h-scandium nitride by HSE03 => calculated direct gap Eg,dir 2.059 eV; vs measured: ScN (rock-salt, Fm-3m): smallest direct gap = 2.1 eV
WMoO₅ (#107) by PBE => average volume per atom 17.9 A^3/atom
YScInN₃ (#63) by RPBE => effective mass of electrons 0.41 m_e
wurtzite gallium arsenide by PW91 (remark: without LO-TO splitting) => top zone-centre optical mode 258 cm^-1; vs measured: GaAs (P63mc): highest zone-centre phonon = 267 cm⁻¹ (nanostructure, Raman scattering at room temperature)
Ti4TaN5 (Immm) by vdW-DF2 => density of electronic states g(E) within roughly 0.2 eV on either side of the Fermi level 0.516 states/eV per atom
BiAlO3 (R3m), +1.5% biaxial strain in the (0001) plane by PBEsol => calculated electronic band gap 2.51 eV
SnCuSi₂O₆ (#15) by SevenNet-0 (machine-learned potential) (remark: without LO-TO splitting) => top zone-centre optical mode 1022 cm^-1
Co₂Ag₂AlAs (#156) by optB86b-vdW => density of electronic states g(E) within roughly 0.2 eV on either side of the Fermi level 0.742 states/eV per atom
cubic perovskite magnesium metastannate by PBE => average volume per atom 13.0 A^3/atom
In₅PAs₂Sb₂ (#160) by PET-OMat-S (machine-learned potential) => Hill shear modulus 20.40 GPa, aggregate Young's modulus Y (VRH) 52.87 GPa, elastic stiffness constant C11 73.81 GPa, elastic stiffness constant C12 28.62 GPa, elastic stiffness constant C13 25.18 GPa, elastic stiffness constant C33 83.16 GPa
Ba₃CdNb₂O₉ (barium cadmium niobate) (#164) by PBE => effective mass of electrons 1.08 m_e
AlSb (Cm), started as Cm by PBEsol => crystallographic density Dx 5.356 g/cm^3, mean nearest-neighbour distance 2.835 angstrom, unit-cell parameter a 20.50 angstrom, unit-cell edge length b 3.908 angstrom, c-axis length 5.807 angstrom, angle β between the conventional lattice vectors a and c 97.49 degrees; vs measured: AlSb (cubic, F-43m): density = 4.26 g/cm³ (298 K)
VO (vanadium monoxide) (#139), pressurized to 2 GPa by rSCAN => average volume per atom 9.9 A^3/atom; vs measured: VO (Fm-3m) at ambient pressure: volume = 8.74 Å³/atom (diffraction)
RuSi₂ (#225) by r2SCAN => average volume per atom 15.0 A^3/atom
RbPbI3 (Pm-3m), at 2 GPa by PBEsol => calculated direct gap Eg,dir 0.801 eV
Sn₃MgO₄, freestanding sheet by TPSS (remark: doubtful) => E_vac − E_VBM 4.71 eV
GeSnN₂ (#166) by r2SCAN+rVV10 => Hill shear modulus 79.13 GPa, aggregate Young's modulus Y (VRH) 204.8 GPa, elastic stiffness constant C11 307.4 GPa, elastic stiffness constant C12 112.9 GPa, elastic stiffness constant C13 103.7 GPa, elastic stiffness constant C33 244.0 GPa
Pt4GeSi3 (Pm), -1.6% uniaxial strain along [010] by PBE => maximum distance from Pt to its first-shell neighbors 3.062 angstrom, ⟨ε⊥⟩ 0.624 %
Sc₂RuBiO₆ (#146), (0001) in-plane biaxial strain of -1.5% by PBE => density of electronic states g(E) within roughly 0.2 eV on either side of the Fermi level 0.476 states/eV per atom, spin polarization ratio near the Fermi energy -98.24 %, maximum local spin moment 0.596 Bohr magnetons, elastic strain energy 3.996 meV atom⁻¹, mean biaxial stress (tension positive) -3.270 GPa
Si2N2O (Cmc21), +1% uniaxial strain along [100] by LDA => effective mass of electrons 0.62 m_e
PbSnI4 (R-3m), +1.5% biaxial strain in the (0001) plane by optB88-vdW => average volume per atom 44.4 A^3/atom
VTe₂ (vanadium ditelluride), freestanding sheet, in-plane uniaxial ε = +0.75%, ⊥ shortest lattice translation by LDA (remark: doubtful) => density of electronic states g(E) within roughly 0.2 eV on either side of the Fermi level 0.751 states/eV per atom, spin polarization ratio near the Fermi energy -17.69 %
SbPN₂Cl₄ (#8) by PET-OMat-S+D3(BJ) (machine-learned potential) => E_f -0.51 eV per atom
rock-salt lanthanum monoselenide (#225) by LDA => elastic stiffness constant C44 13.01 GPa
Cu₄In₃GaO₈ (#10), +2% [100] uniaxial strain by LDA (remark: doubtful: the gap is so narrow that the bands may be inverted) => hole effective mass (harmonic mean over directions) 1.452 m_e
GeSiO₄ (#65), +1% [010] uniaxial strain by revPBE => calculated direct gap Eg,dir 3.066 eV
SrFe₂Bi₂ (#6) by PBE => unit-cell parameter a 4.983 angstrom, unit-cell edge length b 4.475 angstrom, c-axis length 11.21 angstrom, angle β between the conventional lattice vectors a and c 93.10 degrees
W₂MoS₆ (#156) by LDA => calculated electronic band gap 0.77 eV
ScAl₃O₆ (#146) by PBEsol => lowest zone-center optical phonon frequency (negative if imaginary) 241.2 cm^-1, average high-frequency dielectric constant 3.754, isotropically averaged refractive index n(λ → ∞) 1.938, birefringence Δn (ne − no) -0.042
MgZnO₂ (#156), (0001) in-plane biaxial strain of +1.5% by PBEsol => unit-cell parameter a 3.279 angstrom, c-axis length 15.60 angstrom, crystallographic density Dx 4.173 g/cm^3, mean nearest-neighbour distance 1.982 angstrom, shortest Zn–neighbor distance in the first coordination shell 1.978 angstrom, maximum distance from Zn to its first-shell neighbors 1.995 angstrom
HgPbSe₂ (#156) by MACE-MPA-0 (machine-learned potential) (remark: without LO-TO splitting) => top zone-centre optical mode 136 cm^-1
Ca₂WMoO₈ (#5), (010) in-plane biaxial strain of +0.5% by PBE => unit-cell parameter a 11.50 angstrom, unit-cell edge length b 6.513 angstrom, c-axis length 4.996 angstrom, crystallographic density Dx 4.721 g/cm^3, mean nearest-neighbour distance 1.913 angstrom, shortest O–neighbor distance in the first coordination shell 1.760 angstrom